Calculated properties

compound & symmetry & system & method & result & experimental value \\
\hline
Ti$_2$SiGe$_3$ & C2, No. 5 & (100) face, 6.5 Å thick & DFT-LDA & surface energy 1.8 J m⁻² & - \\
Fe$_{12}$SnPbBi$_2$ & P$\bar{6}$m2, No. 187 & - & GGA-PBEsol & N(E) within ~0.4 eV of E$_F$ 0.685 states/eV per atom; spin polarisation of the electronic states near the Fermi level -11.90 %; highest spin magnetic moment among all atomic sites 2.415 Bohr magnetons; E$_{mix}$ (ref. Fe$_6$SnBi and Fe$_6$PbBi, both P$\bar{6}$m2) 2.357 meV per atom & - \\
HfSeTe & - & free-standing 2D crystal, biaxially strained in-plane by +2% & GGA-PBEsol & lattice parameter a 3.867 angstrom; height difference Δz between the highest and lowest atoms 3.278 angstrom & - \\
zinc-blende CdS & F-43m & - & HSE & calculated lowest direct band-gap energy E$_{dir}$ 2.191 eV & band gap = 2.42 eV (sphalerite, 298 K) \\
MnP-type palladium monogermanide & - & - & GGA-PBE & lattice parameter a 5.876 angstrom; b-axis length 3.558 angstrom; length of lattice vector c 6.347 angstrom; ρ$_{calc}$ 8.963 g cm⁻³; average nearest-neighbor distance 2.522 angstrom; shortest interatomic distance 2.522 angstrom & a = 5.782, b = 3.481, c = 6.259 Å (on the paper's own axes) \\
RhPt & R$\bar{3}$m, No. 166 & neutral missing Pt atom, Pt-rich environment, 32 atoms per supercell & SevenNet-l3i5 (machine-learned potential) & energy of formation 0.7 eV & - \\
Be$_3$MnCoZn$_3$ & P$\bar{4}$m2, No. 115 & - & vdW-DF-cx & N(E) within ~0.4 eV of E$_F$ 0.484 states/eV per atom; spin polarisation of the electronic states near the Fermi level 3.37 %; highest spin magnetic moment among all atomic sites 1.842 Bohr magnetons & - \\
Zn2SSe & R3m & - & HSE06@PBE & calculated width of the largest electronic gap close to E$_F$ 2.371 eV; calculated energy gap between occupied and unoccupied states 2.371 eV & - \\